DFT results

* rock salt strontium telluride: PBEsol aggregate compressional wave velocity VP 3.622 km/s, S-wave velocity of the polycrystalline material 2.103 km/s, θD from the mean sound velocity 210.3 K
* rock-salt AgBr in Fm-3m: PBEsol aggregate compressional wave velocity VP 3.119 km/s, S-wave velocity of the polycrystalline material 1.238 km/s, θD from the mean sound velocity 147.3 K; vs expt.: longitudinal speed of sound 3.06 km/s (low temperature, LA phonon velocity near zone centre), Debye temperature 144 K (298 K, calorimetric, room temperature fit)
* L12 SnPd3 in Pm-3m, lattice parameters set to Pd3Pb values: LDA aggregate compressional wave velocity VP 4.481 km/s, S-wave velocity of the polycrystalline material 2.247 km/s, θD from the mean sound velocity 297.9 K
* B1 cesium fluoride, under 3 GPa: PET-OMAD-S (machine-learned potential) aggregate compressional wave velocity VP 3.270 km/s, S-wave velocity of the polycrystalline material 1.540 km/s, θD from the mean sound velocity 179.2 K; vs expt.: CsF (Fm-3m) at ambient pressure: Debye temperature 245 K (from measurements near half the Debye temperature)
* D022 Ga3Ta, lattice parameters set to TaAl3 values: PBEsol aggregate compressional wave velocity VP 4.843 km/s, S-wave velocity of the polycrystalline material 2.829 km/s, θD from the mean sound velocity 374.0 K
* MoTi2B6 in R-3m: PBE aggregate compressional wave velocity VP 10.32 km/s, S-wave velocity of the polycrystalline material 6.523 km/s, θD from the mean sound velocity 1043 K
* antifluorite lithium sulphide in Fm-3m: PBE aggregate compressional wave velocity VP 7.185 km/s, S-wave velocity of the polycrystalline material 4.487 km/s, θD from the mean sound velocity 590.6 K
* NaCl-type strontia, under 9 GPa: PET-OMAD-S (machine-learned potential) aggregate compressional wave velocity VP 6.196 km/s, S-wave velocity of the polycrystalline material 3.330 km/s, θD from the mean sound velocity 444.1 K; vs expt.: SrO (Fm-3m) at ambient pressure: longitudinal speed of sound 5.761 km/s (240 K, Hill average of single-crystal elastic constants); SrO (rock salt, Fm-3m) at ambient pressure: transverse speed of sound 3.423 km/s (single crystal, 298 K, Hill average from single-crystal constants, ultrasonic pulse), Debye temperature 438.5 K (296 K, from elastic constants, Hill average of single-crystal elastic constants, ultrasonic pulse)
* B2 osmium monosilicide: PET-OMAD-S (machine-learned potential) aggregate compressional wave velocity VP 5.699 km/s, S-wave velocity of the polycrystalline material 3.066 km/s, θD from the mean sound velocity 437.5 K
* Zn3Na in Pm-3m: PBE+D3(BJ) aggregate compressional wave velocity VP 3.605 km/s, S-wave velocity of the polycrystalline material 1.867 km/s, θD from the mean sound velocity 242.9 K
* cubic boron arsenide in F-43m, (001) in-plane biaxial strain of +0.75%: PBEsol aggregate compressional wave velocity VP 7.642 km/s, S-wave velocity of the polycrystalline material 4.943 km/s, θD from the mean sound velocity 674.7 K; vs expt.: unstrained BAs (zincblende, F-43m): Debye temperature 800 K
* ZrSiC2 in P3m1, uniaxially strained by +1.2% along [11-20]: PBEsol aggregate compressional wave velocity VP 7.191 km/s, S-wave velocity of the polycrystalline material 3.440 km/s, θD from the mean sound velocity 487.1 K
* zinc blende cuprous iodide: PBEsol aggregate compressional wave velocity VP 3.441 km/s, S-wave velocity of the polycrystalline material 1.658 km/s, θD from the mean sound velocity 186.8 K; vs expt.: longitudinal speed of sound 2.797 km/s (zincblende, single crystal, 300 K, Hill average of single-crystal constants, ultrasonic pulse), Debye temperature 181 K (zincblende)
* β-mercuric sulfide in F-43m: PBEsol aggregate compressional wave velocity VP 3.283 km/s, S-wave velocity of the polycrystalline material 1.453 km/s, θD from the mean sound velocity 165.8 K; vs expt.: HgS (cinnabar, P3121): longitudinal speed of sound 2.4 km/s, transverse speed of sound 1.27 km/s; HgS (phase not stated): Debye temperature 152 K (calorimetric, extrapolated to 0 K)
* zinc aluminate spinel: PET-OMat-S (machine-learned potential) aggregate compressional wave velocity VP 8.605 km/s, S-wave velocity of the polycrystalline material 4.857 km/s, θD from the mean sound velocity 752.4 K
* rock salt lithium chloride in Fm-3m: LDA aggregate compressional wave velocity VP 5.818 km/s, S-wave velocity of the polycrystalline material 3.465 km/s, θD from the mean sound velocity 460.1 K; vs expt.: longitudinal speed of sound 5.273 km/s (rock salt, 295 K, Hill average of single-crystal constants, ultrasonic pulse), transverse speed of sound 3.108 km/s (rock salt, 300 K, Hill average of single-crystal constants, ultrasonic pulse), Debye temperature 422 K
* PbS in Fm-3m, on the lattice of PbSe: PET-OMAD-S (machine-learned potential) aggregate compressional wave velocity VP 3.075 km/s, S-wave velocity of the polycrystalline material 1.759 km/s, θD from the mean sound velocity 190.7 K; vs expt.: unstrained PbS (Fm-3m): Debye temperature 229 K (from elastic constants); unstrained PbS (NaCl type, Fm-3m): longitudinal speed of sound 3.46 km/s, transverse speed of sound 1910 m/s
* Rh3Pd in Pm-3m: PBEsol aggregate compressional wave velocity VP 5.945 km/s, S-wave velocity of the polycrystalline material 3.208 km/s, θD from the mean sound velocity 445.0 K
* zinc blende beryllium telluride, (001) in-plane biaxial strain of -1.6%: PBEsol aggregate compressional wave velocity VP 4.827 km/s, S-wave velocity of the polycrystalline material 2.836 km/s, θD from the mean sound velocity 336.0 K
* zinc-blende CdTe in F-43m: LDA aggregate compressional wave velocity VP 3.319 km/s, S-wave velocity of the polycrystalline material 1.580 km/s, θD from the mean sound velocity 164.8 K; vs expt.: longitudinal speed of sound 3.08 km/s, transverse speed of sound 1.7 km/s (zincblende, 300 K), Debye temperature 162 K (cubic, 300 K)
* YScGaN3 in P3m1, -1.5% biaxial strain in the (0001) plane: PBEsol aggregate compressional wave velocity VP 7.551 km/s, S-wave velocity of the polycrystalline material 3.984 km/s, θD from the mean sound velocity 590.6 K
* BeZnS2 in P-4m2, -1.2% uniaxial strain along [001]: PBEsol aggregate compressional wave velocity VP 6.595 km/s, S-wave velocity of the polycrystalline material 3.654 km/s, θD from the mean sound velocity 476.1 K
* ordered Sr0.5Ca0.5 in P4/mmm: PBEsol aggregate compressional wave velocity VP 3.219 km/s, S-wave velocity of the polycrystalline material 1.725 km/s, θD from the mean sound velocity 160.1 K
* wurtzite aluminum nitride, uniaxially strained by -2.25% along [11-20]: PBEsol aggregate compressional wave velocity VP 10.63 km/s, S-wave velocity of the polycrystalline material 6.038 km/s, θD from the mean sound velocity 916.8 K; vs expt.: unstrained AlN (P63mc): longitudinal speed of sound 10.73 km/s (ceramic, sample density 3.254 g/cm3), Debye temperature 950 K; unstrained AlN (wurtzite, P63mc): transverse speed of sound 6333 m/s
* zinc silicon nitride (ZnSiN2) in R-3m, uniaxially strained by -3% along [1-100]: PBEsol aggregate compressional wave velocity VP 8.567 km/s, S-wave velocity of the polycrystalline material 4.665 km/s, θD from the mean sound velocity 762.5 K
* ordered Mg0.5Zn0.5O in R-3m, uniaxially strained by -0.8% along [1-100]: PBEsol aggregate compressional wave velocity VP 7.379 km/s, S-wave velocity of the polycrystalline material 4.015 km/s, θD from the mean sound velocity 629.7 K
* TiMgB4 in Pmmm: PBEsol aggregate compressional wave velocity VP 11.27 km/s, S-wave velocity of the polycrystalline material 7.284 km/s, θD from the mean sound velocity 1151 K
* ordered Sc0.5In0.5N in P4/mmm, +1.2% shear, axes [001] and [110]: PBEsol aggregate compressional wave velocity VP 7.368 km/s, S-wave velocity of the polycrystalline material 4.295 km/s, θD from the mean sound velocity 621.7 K
* zinc blende ZnS in F-43m: LDA aggregate compressional wave velocity VP 5.607 km/s, S-wave velocity of the polycrystalline material 2.941 km/s, θD from the mean sound velocity 370.3 K; vs expt.: longitudinal speed of sound 5.31 km/s (sphalerite, mean value for mineral), transverse speed of sound 2.78 km/s (from the shear modulus and density), Debye temperature 340 K (β (cubic), single crystal)
* CaF2 in Fm-3m, at 16 GPa: PET-OMAD-S (machine-learned potential) aggregate compressional wave velocity VP 7.913 km/s, S-wave velocity of the polycrystalline material 3.878 km/s, θD from the mean sound velocity 573.3 K; vs expt.: CaF2 (Fm-3m) at ambient pressure: longitudinal speed of sound 6.696 km/s (273.1 K, Hill average of single-crystal constants); CaF2 (fluorite, Fm-3m) at ambient pressure: transverse speed of sound 3.665 km/s (295.5 K, Hill average of single-crystal constants, pulse ultrasonic), Debye temperature 470 K
* B3 aluminium phosphide, (001) in-plane biaxial strain of -1.5%: PBEsol aggregate compressional wave velocity VP 8.005 km/s, S-wave velocity of the polycrystalline material 4.372 km/s, θD from the mean sound velocity 533.7 K; vs expt.: unstrained AlP (F-43m): Debye temperature 687 K (300 K)
* ordered Hf0.5Ti0.5B2 in Pmmm: PBEsol aggregate compressional wave velocity VP 8.610 km/s, S-wave velocity of the polycrystalline material 5.611 km/s, θD from the mean sound velocity 877.0 K